{"formula": "C8H8BrNO2", "sg": "P21", "case": "at 4 GPa", "xc": "r2SCAN+D3(BJ)", "distance from nitrogen to the furthest atom in its first coordination sphere [Å]": 1.013, "volume change [%]": -16.30}
{"formula": "SbGa3N2As2", "sg": "No. 8", "case": "at 3 GPa", "xc": "r2SCAN", "unit cell dimension a [Å]": 12.87, "unit-cell parameter b [Å]": 4.002, "length of lattice vector c [Å]": 6.108, "crystallographic density D_x [g/cm3]": 5.962, "mean nearest-neighbor separation [Å]": 2.127, "average distance from the Sb site to its 2 nearest neighbors [Å]": 2.162}
{"formula": "B5PAs3Sb", "sg": "No. 160", "case": "-1% biaxial strain in the (0001) plane", "xc": "GFN1-xTB (tight binding)", "harmonic average of the effective mass of holes over crystal directions [m_e]": 0.221}
{"formula": "ZrOsCoGa", "sg": "F-43m", "case": "on the lattice of ZrFeCoGa", "xc": "SCAN", "near-Fermi-level density of states (DOS, window half-width ≈ 0.2 eV) [states/eV per atom]": 0.140, "largest atomic spin magnetic moment [Bohr magnetons]": 0.000}
{"formula": "Cr2AgScO8", "sg": "No. 119", "xc": "PBEsol", "E_form [eV atom⁻¹]": -1.93}
{"formula": "ordered Rb0.5Li0.5HBrCl", "sg": "No. 1", "xc": "PBEsol", "remark": "doubtful: it relaxed to a cell whose proportions differ from the given one's by over 8%", "mean atomic volume [Å3/atom]": 24.8}
{"formula": "greenockite (CdS)", "measured": "shear modulus = 15 GPa (hexagonal, polycrystal, 293 K), Young's modulus = 45 GPa, C11 = 90.7 GPa, C12 = 52.08 GPa (B4 (α-ZnS type), 300 K), C13 = 46.16 GPa (hexagonal, single crystal, 298 K)", "xc": "r2SCAN", "isotropic shear modulus μ (Hill approximation) [GPa]": 16.79, "Hill Young's modulus E_H [GPa]": 46.15, "elastic tensor component C11 [GPa]": 84.61, "elastic tensor component C12 [GPa]": 52.59, "elastic tensor component C13 [GPa]": 45.36}
{"formula": "VAg3", "sg": "Pm-3m", "xc": "rev-vdW-DF2", "near-Fermi-level density of states (DOS, window half-width ≈ 0.2 eV) [states/eV per atom]": 0.707, "mean Fermi velocity ⟨v_F⟩ [10⁵ m/s]": 3.549, "spin polarisation near the Fermi level [%]": 33.23, "largest atomic spin magnetic moment [Bohr magnetons]": 2.620}
{"formula": "AuCuO", "sg": "Cmcm", "xc": "PBEsol", "E_form [eV atom⁻¹]": -0.09}
{"formula": "RuCr3Nb2", "sg": "No. 166", "xc": "SCAN", "near-Fermi-level density of states (DOS, window half-width ≈ 0.2 eV) [states/eV per atom]": 1.404}
{"formula": "ceria (CeO2)", "sg": "No. 225", "measured": "Poisson's ratio = 0.311 (cubic), longitudinal speed of sound = 6.357 km/s (cubic fluorite, ceramic, ultrasonic time of flight in Paris-Edinburgh press), transverse speed of sound = 3.39 km/s (cubic fluorite, ceramic, ultrasonic time of flight in Paris-Edinburgh press), Debye temperature = 455 K (polycrystal, calorimetric, T^3 term of the heat capacity below 10 K)", "xc": "PBEsol", "ν (Hill average)": 0.316, "polycrystalline longitudinal elastic wave velocity v_l [km/s]": 6.428, "v_t (polycrystal) [km/s]": 3.334, "Debye temperature derived from elastic moduli [K]": 471.2}
{"formula": "RuFeO4", "sg": "No. 109", "case": "on the lattice of FeSbO4", "xc": "r2SCAN", "remark": "doubtful", "net spin moment [μ_B/atom]": 0.00}